| Formula | Symmetry | Case | Theory | Remark | top zone-centre optical mode [cm^-1] | experimental value |
|---|---|---|---|---|---|---|
| cubic Sc2PdAg | Fm-3m | - | DFT-r2SCAN | without LO-TO splitting | 229 | - |
| MgHgSn2P4 | I-4 | -1.6% uniaxial strain along [001] | DFT-PBEsol | without LO-TO splitting | 362 | - |
| tetragonal TaRu2RhAl2 | P4mm | - | DFT-PBEsol | without LO-TO splitting | 398 | - |
| monoclinic TiAg2In | P2/m | - | DFT-HSE06 | without LO-TO splitting | 217 | - |
| Pd2PtAl | P4/mmm | - | DFT (LDA) | without LO-TO splitting | 345 | - |
| rhombohedral MgTl2O2 | R-3m | - | rev-vdW-DF2 | without LO-TO splitting | 467 | - |
| tetragonal ordered Mg0.2Hg0.4Zn0.4Te | I-4m2 | - | DFT-r2SCAN | without LO-TO splitting | 281 | - |
| AuCN | P6mm | - | r2SCAN+D3(BJ) | without LO-TO splitting | 2280 | highest zone-centre phonon = 2236 cm⁻¹ (powder, infrared spectroscopy) |
| hexagonal TaRu2 | P63/mmc | - | DFT-PBEsol | without LO-TO splitting | 257 | - |
| rhombohedral SrZnO2 (strontium zinc oxide) | R-3m | under biaxial strain of +2% in the (10-10) plane | PBEsol+U | without LO-TO splitting | 731 | - |
| Ca2Au2PBi | P3m1 | at 4 GPa | DFT-r2SCAN | without LO-TO splitting | 231 | - |
| tetragonal ZrVW2 | P4/mmm | in the NbVW2 lattice | SevenNet-l3i5 (machine-learned potential) | without LO-TO splitting | 256 | - |
| orthorhombic NaLi2F3 | Immm | - | DFT-r2SCAN | without LO-TO splitting | 529 | - |
| rhombohedral VB2 (vanadium diboride) | R-3m | - | PET-OMat-S (machine-learned potential) | without LO-TO splitting | 1002 | - |
| CaAl2Ge2 | P-3m1 | - | DFT-r2SCAN | without LO-TO splitting | 318 | - |
| orthorhombic CsBa2TaO5 | Immm | in the RbBa2TaO5 lattice | DFT-r2SCAN | without LO-TO splitting | 685 | - |
| AgAu3Br3I | Cm | - | DFT-PBEsol | without LO-TO splitting | 229 | - |
| tetragonal NaRhGa | P4/nmm | - | DFT-r2SCAN | without LO-TO splitting | 267 | - |
| rhombohedral BeHg3TeS3 | R3m | - | DFT-HSE06 | without LO-TO splitting | 499 | - |
| monoclinic WP2 (tungsten diphosphide) | C2/m | ε_[100] = +3%, uniaxial | PET-MAD-S 1.6 (machine-learned potential) | without LO-TO splitting | 403 | unstrained WP2 (C2/m): highest zone-centre phonon = 508 cm⁻¹ (single crystal, Raman scattering) |
| orthorhombic Sr2Cu | Pnnm | - | HISS | without LO-TO splitting | 128 | - |
| zinc-blende GaN | F-43m | +2.4% biaxial strain in the (110) plane | r2SCAN+D4 | without LO-TO splitting | 534 | unstrained GaN (F-43m): highest zone-centre phonon = 552 cm⁻¹ |
| orthorhombic Ca3PdAs4 | Immm | in the Sr3PdAs4 lattice | DFT-HSE06 | without LO-TO splitting | 232 | - |
| cubic Ba2ScVO6 | Fm-3m | - | DFT-PBEsol | without LO-TO splitting | 755 | - |